Formula & Space group & System & Method & Remark & Result & observed \\
\hline
löllingite (FeAs$_2$) & - & under 20 GPa & HSE06 hybrid DFT & - & calculated E$_g$ 1.26 eV & FeAs2 (marcasite, Pnnm) at ambient pressure: band gap 0.2 eV (single crystal, electrical resistivity) \\
NiSi$_3$P$_4$ & I-42m & - & DFT-LDA & - & volume 16.8 Å3/atom & volume 17.22 Å³/atom (diffraction) \\
hexagonal NiSe & - & - & r2SCAN meta-GGA & - & volume 15.2 Å3/atom & volume 15.55 Å³/atom (diffraction) \\
NaAsCO & R3m & - & DFT-LDA & - & volume 25.7 Å3/atom & - \\
Ca3BN3 & P4/mmm & - & GGA-PBEsol & - & bulk elastic modulus 87 GPa & - \\
ordered Mg$_{0.5}$Zn$_{0.5}$Se & R3m & - & optB88-vdW & - & calculated E$_g$ 1.39 eV & - \\
Hf$_2$TiN$_3$ & I4/mmm & - & GGA-PBEsol & without LO-TO splitting & highest optical phonon frequency at Γ 633 cm⁻¹ & - \\
Sr$_2$NH & R-3m & uniaxially strained by +1.2% along [11-20] & GGA-PBEsol & - & longitudinal sound velocity v$_l$ (polycrystalline) 4.553 km/s; aggregate shear-wave velocity V$_S$ 2.763 km/s; elastic-constant Debye temperature T$_D$ 338.9 K & - \\